Computed values

Na3ScAs2 (Cmmm), at 4 GPa by PBE => density of states N(E) averaged over approximately EF ± 0.2 eV 0.321 states/eV per atom
MoReTe4 (P-6m2) by PBE+D3(BJ) => density of states N(E) averaged over approximately EF ± 0.2 eV 0.576 states/eV per atom, spin polarization around the Fermi energy 22.08 %, highest spin moment of any atom 0.456 Bohr magnetons
MgEuNi (P213) by PBE+U => magnetic moment 2.4 μB/atom
NiAs-type molybdenum mononitride (P63/mmc), +1% uniaxial strain along [1-100] by PBE => mean atomic volume 10 Å3/atom; vs experiment: unstrained MoN (P63mc): volume 10.01 Å³/atom (diffraction)
trinickel aluminide (Ni3Al) (P-3m1) by PBE => E_f -0.2 eV/atom; vs experiment: Ni3Al (Cu3Au type, Pm-3m): formation enthalpy -37.6 kcal/mol
GeC (Cm) by r²SCAN (remark: doubtful) => density of states N(E) averaged over approximately EF ± 0.2 eV 0.211 states/eV per atom
NbMoCo6 (P-6m2) by PBE => magnetic moment 0.2 μB/atom
GaAl2BSb4 (P3m1) by PET-MAD-S 1.6 (machine-learned potential) => lowest ω_opt(Γ) (< 0 if imaginary) 43.22 1/cm
MnFe7 (Cmmm), -0.5% biaxial strain in the (010) plane by PBEsol => maximum distance from Mn to its first-shell neighbors 2.409 Å, strain component in the direction normal to (010) 0.397 %
Hg2SSe (P3m1), +1% uniaxial strain along [0001] by rev-vdW-DF2 => mean atomic volume 29 Å3/atom
Ta3VC2 (P63/mmc) by MACE-MPA-0 (machine-learned potential) => E_f -0.4 eV/atom
CsCl-type AgZn, +1% biaxial strain in the (001) plane by PBE => density of states N(E) averaged over approximately EF ± 0.2 eV 0.250 states/eV per atom, Fermi velocity averaged over the Fermi surface 14.01 10⁵ m/s, E(ε) − E(0) 0.415 meV/atom, average of the two in-plane principal stresses (tension taken as positive) 0.701 GPa
K3NaCrCl6 (R-3m), at 2 GPa by HSE06 => highest spin moment of any atom 3.749 Bohr magnetons
Mg3ZnO4 (P4/mmm), -1.2% uniaxial strain along [001] by PET-OMat-S (machine-learned potential) => E(ε) − E(0) 0.882 meV/atom, σ (uniaxial, tension positive) -2.467 GPa
Gd2FeNi3 (P63/mmc) by PBE+U => highest spin moment of any atom 7.040 Bohr magnetons
NbZrO4 (P4/nbm) by PBE => mean atomic volume 11 Å3/atom
Pr3AlC (Pm-3m) by PBE+U => magnetic moment 1.3 μB/atom
Ni3Cu3Sn2 (Pm), at 3 GPa by LDA (VWN) => density of states N(E) averaged over approximately EF ± 0.2 eV 0.506 states/eV per atom
Ta2NbVO10 (Amm2) by PBE => E_f -2.6 eV/atom
LiBiO2 (R-3m) by WC => me* 0.34 m_0
NaEuZn2 (P4/mmm) by PET-OMat-S (machine-learned potential) => mean atomic volume 25 Å3/atom
CoMn2SnO6 (R3) by BLYP => magnetic moment 0.9 μB/atom
ZrFeSi (Pnma) by PBE => highest spin moment of any atom 0.000 Bohr magnetons
CdZn5O6 (Cm), -1% uniaxial strain along [100] by PET-OMAD-S (machine-learned potential) => mean atomic volume 12 Å3/atom